Computed values

Crystal & Space group & Case & Method & Remark & Result & experiment \\
\hline
Cs$_2$MnFeO$_4$ & I-4 & - & r²SCAN+U & - & ΔH$_f$ -1.77 eV per atom & - \\
Mn(NH$_3$)S & P-1 & - & r²SCAN+rVV10 & - & decomposition energy (negative if stable) -1 meV per atom & - \\
Li4SiBr8 & P-42m & - & r2SCAN & - & cell volume per atom 26.6 Å³ per atom & - \\
LuNi$_4$Sn & F-43m & - & r2SCAN & - & crystallographic density D$_x$ 10.56 g cm⁻³; decomposition energy (negative if stable) 8 meV per atom; cohesive energy (E$_{coh}$) 4.73 eV per atom; electronic DOS g(E$_F$) 0.69 per eV per atom & - \\
HfZr$_2$Te$_3$S$_2$ & R-3m & - & r2SCAN & - & magnetization M 0.00 μB/atom & - \\
LiZrNF2 & R3m & - & HSE06 & - & calculated minimum vertical gap between the valence and conduction bands 5.31 eV & - \\
KMnBe$_3$As$_3$ & P4mm & - & r2SCAN & - & cell volume per atom 18.4 Å³ per atom & - \\
CsReF$_8$ & P422 & - & PBE & - & crystallographic density D$_x$ 4.20 g cm⁻³; decomposition energy (negative if stable) 8 meV per atom; cohesive energy (E$_{coh}$) 4.07 eV per atom & - \\
Ga(IO$_3$)$_3$ & P6$_3$ & - & DD-r²SCANH with spin-orbit coupling & - & calculated band gap 5.97 eV & optical gap 3.94 eV (at an unstated temperature, by optical measurement) \\
paraelectric SbSI & Pnma & - & an optimally tuned hybrid (PBE-based, with a spin-orbit correction) & - & calculated difference between the minimum direct gap and the fundamental gap with the optimally tuned hybrid functional 0.13 eV & - \\
LaRhIn$_5$ & P4/mmm & - & r2SCAN & - & cell volume per atom 24.2 Å³ per atom & - \\
Na$_3$MgNbO$_5$ & P-1 & spin-unpolarized & r2SCAN & - & ΔH$_f$ -2.51 eV per atom & - \\
BaThV$_2$O$_8$ & I-4m2 & - & r2SCAN & - & crystallographic density D$_x$ 5.28 g cm⁻³; decomposition energy (negative if stable) 38 meV per atom; cohesive energy (E$_{coh}$) 6.51 eV per atom & - \\
Ba3BeZr6Cl18 & R-3c & - & HSE06 & - & calculated minimum vertical gap between the valence and conduction bands 1.71 eV & - \\
ReNi$_9$Ga$_2$ & P4/mmm & - & r2SCAN & the magnetic order is undecided & magnetization M 0.06 μB/atom & - \\
AlMoF$_6$ & Fm-3m & - & r2SCAN & - & crystallographic density D$_x$ 3.45 g cm⁻³; decomposition energy (negative if stable) 32 meV per atom; cohesive energy (E$_{coh}$) 5.01 eV per atom & - \\
Rb$_2$AlH$_3$ & P6$_3$mc & - & r2SCAN & - & calculated minimum vertical gap between the valence and conduction bands 1.98 eV & - \\
NaAlS$_2$ & I-42d & - & r²SCAN+rVV10 & - & cell volume per atom 22.0 Å³ per atom & - \\
BaSrAsI & R3m & gap: G0W0, wavelength: 450, thickness: 500 & r²SCAN with independent particles and G0W0's gap, where absorption reaches 1 per μm & by direct transitions alone, 0.06 eV above the indirect gap & photon energy at α = 1 × 10⁴ cm⁻¹ 2.65 eV & - \\
Sr$_2$CuO$_2$I & R-3m & - & r²SCAN+rVV10 & - & magnetization M 0.00 μB/atom & - \\
CsAgTe & Pnma & - & r2SCAN & - & decomposition energy (negative if stable) 27 meV per atom & - \\
La$_3$LuHf$_4$O$_{14}$ & R-3m & - & r²SCANh & - & ΔH$_f$ -3.85 eV per atom & - \\
FeO(OH) & Fdd2 & - & r²SCAN+U & - & shear elastic modulus 97 GPa; Young's modulus (Y) 242 GPa & - \\
Pa$_2$U & P6$_3$mc & - & r2SCAN & - & crystallographic density D$_x$ 16.74 g cm⁻³; decomposition energy (negative if stable) 120 meV per atom; cohesive energy (E$_{coh}$) 5.95 eV per atom; electronic DOS g(E$_F$) 2.17 per eV per atom & - \\
CaBeSiS$_4$ & I-4 & - & PBE & - & crystallographic density D$_x$ 2.30 g cm⁻³; cohesive energy (E$_{coh}$) 4.37 eV per atom & - \\
V$_2$Ni$_3$ & Immm & - & r2SCAN & - & magnetization M 0.00 μB/atom & - \\
Cs$_2$Zn$_3$O$_4$ & C2/c & - & HSE06 & - & calculated band gap 3.34 eV & - \\
cubic SrRuO3 & Pm-3m & - & r2SCAN & - & maximum local magnetic moment 1.17 μ_B; saturation magnetization 0.40 T; abs(P(E$_F$)) 66 %; lowest energy among non-FM spin configurations, referenced to FM 18 meV per magnetic atom & SrRuO3 (Pnma): saturation magnetisation 0.2 T; SrRuO3 (perovskite, Pnma): ordered moment 1.4 μB (for Ru, neutron diffraction) \\
WNCl$_3$ & P4$_2$nm & - & r²SCAN+U+rVV10 & - & cell volume per atom 22.5 Å³ per atom & - \\
AcInNb2O7 & Amm2 & - & HSE06 & - & calculated band gap 1.72 eV & - \\
Li$_2$GdAu$_4$ & I4/mmm & - & PBEsol & - & magnetization M 1.03 μB/atom & - \\
LiNi$_2$ZnH$_6$ & R3 & - & r2SCAN & - & ΔH$_f$ -0.07 eV per atom & - \\